DFT results

compound, symmetry, experiment, theory, result
ytterbium borate (YbBO₃), R-3c, -, HSE06 hybrid DFT, "calculated smallest direct band-gap energy Eg,dir 4.59 eV"
LiTaB₂O₆, R-3, -, HSE06 hybrid DFT, "calculated smallest direct band-gap energy Eg,dir 5.85 eV; density 5.07 g/cm3; ΔE vs. competing phases 70 meV atom⁻¹"
InLi₃O₃, R-3c, -, HSE06 hybrid DFT, "calculated smallest direct band-gap energy Eg,dir 3.25 eV; calculated band gap including spin-orbit coupling 3.25 eV"
SnLa₂F₈, R-3m, -, HSE06 hybrid DFT, "calculated smallest direct band-gap energy Eg,dir 5.01 eV"
aluminum titanate (Al₂TiO₅), Cc, -, HSE06 hybrid DFT, "calculated smallest direct band-gap energy Eg,dir 5.05 eV"
Mo₃Li₂Se₄, P1, -, r²SCANh, "calculated smallest direct band-gap energy Eg,dir 2.11 eV; calculated band gap including spin-orbit coupling 2.04 eV; density 6.11 g/cm3; ΔE vs. competing phases -11 meV atom⁻¹"
BST50 (BaSrTi₂O₆), R3m, "BaSrTi2O6 (alloy, Pm-3m): smallest direct gap 3.96 eV (film, optical transmittance), band gap 3.46 eV (film, optical absorption edge)", HSE06 hybrid DFT, "calculated smallest direct band-gap energy Eg,dir 3.72 eV; calculated band gap including spin-orbit coupling 3.71 eV"
Zr₃O₃N₂, Cmcm, -, r2SCAN meta-GGA, "calculated smallest direct band-gap energy Eg,dir 3.39 eV"
SnHfO₄, Cmmm, -, HSE06 hybrid DFT, "calculated smallest direct band-gap energy Eg,dir 4.15 eV; calculated band gap including spin-orbit coupling 4.16 eV; density 8.11 g/cm3; ΔE vs. competing phases 23 meV atom⁻¹"
KNbMo2Se6, P-62m, -, HSE06 hybrid DFT, "calculated smallest direct band-gap energy Eg,dir 1.36 eV; calculated band gap including spin-orbit coupling 1.25 eV"
BiGeTe₃, P-31m, -, HSE06 hybrid DFT, "calculated smallest direct band-gap energy Eg,dir 0.76 eV"
Mg₉S₈Cl₁₄, P-1, -, HSE06 hybrid DFT, "calculated smallest direct band-gap energy Eg,dir 3.34 eV"
V₂Cr₂Tl₃KCl₁₀F₂, P1, -, HSE06 hybrid DFT, "calculated smallest direct band-gap energy Eg,dir 2.59 eV; calculated band gap including spin-orbit coupling 2.56 eV"
indium gallium zinc oxide (ZnInGaO₄), P2/m, ZnInGaO4 (R-3m): band gap 3.5 eV (single crystal), HSE06 hybrid DFT, "calculated smallest direct band-gap energy Eg,dir 3.35 eV"
AlY₃O₆, Cmc2₁, -, HSE06 hybrid DFT, "calculated smallest direct band-gap energy Eg,dir 6.24 eV; calculated band gap including spin-orbit coupling 6.10 eV; density 4.98 g/cm3; ΔE vs. competing phases 18 meV atom⁻¹"
PtFeP₆, P2/c, -, HSE06 hybrid DFT, "calculated smallest direct band-gap energy Eg,dir 0.61 eV"
InSiAsO₆, P312, -, HSE06 hybrid DFT, "calculated smallest direct band-gap energy Eg,dir 4.82 eV; calculated band gap including spin-orbit coupling 4.61 eV"
AlAs, P42/mnm, "AlAs (F-43m): band gap 2.16 eV (approximate); AlAs (zinc blende, F-43m): smallest direct gap 2.9 eV (photoresponse of surface barrier contact)", HSE06 hybrid DFT, "calculated smallest direct band-gap energy Eg,dir 2.26 eV; calculated band gap including spin-orbit coupling 1.99 eV"
Rb₇GaBF₄Br₇, R3m, -, HSE06 hybrid DFT, "calculated smallest direct band-gap energy Eg,dir 4.81 eV; calculated band gap including spin-orbit coupling 4.78 eV"
molybdenum diselenide (MoSe₂), P-6m2, "MoSe2 (P-6m2): optical gap 1.64 eV (film, 1 layer, 12 K, micro-photoluminescence); MoSe2 (P63/mmc): smallest direct gap 1.42 eV (bulk); MoSe2 (hexagonal, P63/mmc): density 6.9 g/cm³ (298 K)", HSE06+D3, "calculated smallest direct band-gap energy Eg,dir 2.13 eV; calculated band gap including spin-orbit coupling 1.58 eV; density 6.79 g/cm3; ΔE vs. competing phases 52 meV atom⁻¹"
Y3Ga3Al2O12, Ia-3d, -, HSE06 hybrid DFT, "calculated smallest direct band-gap energy Eg,dir 5.74 eV; calculated band gap including spin-orbit coupling 5.72 eV"
Be₃SiO, C2/c, -, HSE06 hybrid DFT, "calculated smallest direct band-gap energy Eg,dir 0.11 eV"
Be₄CdPoTe₄, Imm2, -, r²SCAN+rVV10, "calculated smallest direct band-gap energy Eg,dir 1.41 eV"
Zn4Re2Te5O26, P-3, -, HSE06 hybrid DFT, "calculated smallest direct band-gap energy Eg,dir 2.60 eV; calculated band gap including spin-orbit coupling 2.60 eV"
SrGa12O19, P63/mmc, -, HSE06 hybrid DFT, "calculated smallest direct band-gap energy Eg,dir 4.04 eV; calculated band gap including spin-orbit coupling 4.04 eV; density 6.15 g/cm3; ΔE vs. competing phases 16 meV atom⁻¹"
LuLaI₆, R3, -, HSE06 hybrid DFT, "calculated smallest direct band-gap energy Eg,dir 4.32 eV; density 4.33 g/cm3; ΔE vs. competing phases 12 meV atom⁻¹"
Mg₃Lu₂O₆, C2/m, -, HSE06 hybrid DFT, "calculated smallest direct band-gap energy Eg,dir 5.84 eV"
BiNaSiO₅, P-1, -, HSE06 hybrid DFT, "calculated smallest direct band-gap energy Eg,dir 2.71 eV"
zinc zirconate (ZnZrO₃), R3c, -, HSE06 hybrid DFT, "calculated smallest direct band-gap energy Eg,dir 5.53 eV"
Ca4Al6O13, I-43m, -, HSE06 hybrid DFT, "calculated smallest direct band-gap energy Eg,dir 5.58 eV"
MgHf(BO3)2, R-3, -, HSE06 hybrid DFT, "calculated smallest direct band-gap energy Eg,dir 6.95 eV; calculated band gap including spin-orbit coupling 6.77 eV"
Ac₂O₂Te, I4/mmm, -, HSE06 hybrid DFT, "calculated smallest direct band-gap energy Eg,dir 3.07 eV"